## Sb3Te4 (R-3m), pressure: 1.5 GPa
r2SCAN+D3(BJ) results
volume change: -3.880 %

## B2 ZnY (Pm-3m)
PET-MAD-S 1.6 (machine-learned potential) results
K_0: 64 GPa
experimental value: bulk modulus = 62 GPa

## WAl2 (P6422), at 6 GPa
WC results
DOS near E_F (about ±0.2 eV): 0.721 states/eV per atom

## LuAgTe2 (R-3m)
TASK results
direction-averaged hole mass m_h (harmonic mean): 0.272 m_0

## Ti5N4 (R-3m)
DFT-r2SCAN results
density ρ: 5.190 g/cm³
⟨d_NN⟩: 2.094 Å
lattice constant a: 3.001 Å
lattice constant c: 36.35 Å
Ti-site bond distance averaged over the first neighbor shell: 2.110 Å

## CH6BF4N3 (R3m)
PBEsol+D3(BJ) results
calculated direct gap E_g,dir: 5.426 eV
experimental value: optical gap = 6.42 eV (UV transmission cut-off edge)

## ZnPt2Si2 (C2/m)
vdW-DF2 results
volume: 18.0 Å3/atom

## C4O2S4 (P21/c), pressure: 0.5 GPa
r2SCAN+D3(BJ)-ATM results
calculated electronic band gap: 2.68 eV

## B2 SrS
DFT-HSE06 results
electron band mass: 0.36 m_0

## SnTe2 (P21/c)
HSE06+D3 results
volume: 38.5 Å3/atom

## Ba2Se3 (P-1)
DFT-HSE06 results
calculated direct gap E_g,dir: 2.234 eV

## O (P41212), pressure: 4 GPa
PBEsol+D3 results
largest atomic spin magnetic moment: 0.997 Bohr magnetons

## AgAlSiTe4 (I-4), +1.6% uniaxial strain along [001]
DFT (LDA) results
electron band mass: 0.50 m_0

## Cu8AuPd5 (Amm2), pressure: 10 GPa
v2-sregTM results
DOS near E_F (about ±0.4 eV): 0.396 states/eV per atom

## MnNiCa3O6 (R-3c)
DFT-PBEsol results
remark: not the ground state
largest atomic spin magnetic moment: 2.574 Bohr magnetons
experimental value: ordered moment = 2.2 μB (for Mn, neutron powder diffraction)

## CoTa2 (I4/mcm), [001] axis strained uniaxially by +1.6%
PET-OMAD-S (machine-learned potential) results
volume: 15.2 Å3/atom
experimental value: unstrained CoTa2 (I4/mcm): volume = 15.49 Å³/atom (diffraction)